First-principles data

rhombohedral KNaB2O4 (R32, No. 155); DFT (r2SCAN) (remark: without LO-TO splitting); highest zone-center phonon: 1574 cm-1
rhombohedral AgPaO3 (R-3c, No. 167); DFT (r2SCAN) (remark: without LO-TO splitting); highest zone-center phonon: 769 cm-1
monoclinic K2CuBAs2 (C2/m, No. 12); r2SCAN+rVV10 (remark: without LO-TO splitting); highest zone-center phonon: 972 cm-1
orthorhombic CsBa2LaO4 (Cmmm, No. 65); DFT (r2SCAN) (remark: without LO-TO splitting); highest zone-center phonon: 442 cm-1
brannerite-type ZnV2O6; r2SCAN+rVV10 (remark: without LO-TO splitting); highest zone-center phonon: 935 cm-1 [expt.: highest zone-centre phonon = 914 cm⁻¹ (powder, Raman)]
glaserite-type Rb3Lu(PO4)2; DFT (r2SCAN) (remark: without LO-TO splitting); highest zone-center phonon: 1146 cm-1
orthorhombic PbLuInS4 (Pnma, No. 62); DFT (r2SCAN) (remark: without LO-TO splitting); highest zone-center phonon: 329 cm-1
orthorhombic NaAlP2S6 (Fdd2, No. 43); DFT (r2SCAN) (remark: without LO-TO splitting); highest zone-center phonon: 620 cm-1
monoclinic AlPO4 (Cc, No. 9); r2SCAN+rVV10 (remark: without LO-TO splitting); highest zone-center phonon: 1226 cm-1
rhombohedral Bi2GeSe4 (R-3m, No. 166); r2SCAN+rVV10 (remark: without LO-TO splitting); highest zone-center phonon: 187 cm-1
tetragonal ScTeCl (P42/mmc, No. 131); r2SCAN+rVV10 (remark: without LO-TO splitting); highest zone-center phonon: 310 cm-1
rhombohedral TaReO6 (R3, No. 146); DFT (r2SCAN) (remark: without LO-TO splitting); highest zone-center phonon: 1049 cm-1
cubic ZrOS; DFT (r2SCAN) (remark: without LO-TO splitting); highest zone-center phonon: 579 cm-1
monoclinic NdTaO4 (P21, No. 4); DFT (PBEsol) (remark: without LO-TO splitting); highest zone-center phonon: 871 cm-1
orthorhombic BaAgBr3 (Cmcm, No. 63); r2SCAN+rVV10 (remark: without LO-TO splitting); highest zone-center phonon: 169 cm-1
tetragonal NbON (I41md, No. 109); r2SCAN+rVV10 (remark: without LO-TO splitting); highest zone-center phonon: 780 cm-1